Simulation summary

r²SCAN run on orthorhombic Ag2InSbSe4 (No. 22) finished: volume = 23 Å³ per atom
r²SCAN run on orthorhombic SrLuAgSSe2 (No. 63) finished: volume = 24 Å³ per atom
MACE-MPA-0 (machine-learned potential) run on NbWPtCu (Pmm2), at 8 GPa finished: volume = 15 Å³ per atom
HSE12 run on orthorhombic RhSn2 (No. 64), (010) biaxial strain, ε = -1% finished: volume = 20 Å³ per atom [experiment: unstrained RhSn2 (I4/mcm): volume = 19.25 Å³/atom (diffraction)]
PBEsol run on Fe2Pt7 (Fmmm) finished: volume = 14 Å³ per atom
MACE-MPA-0 (machine-learned potential) run on hexagonal LaAlBi2 (No. 191) finished: volume = 31 Å³ per atom
r²SCAN run on rutile tantalum dioxide finished: volume = 12 Å³ per atom [experiment: TaO2 (I41/a): volume = 11.31 Å³/atom (diffraction)]
PET-OMAD-S (machine-learned potential) run on orthorhombic Pt2CoPdNi4Si4 (No. 25) finished: volume = 12 Å³ per atom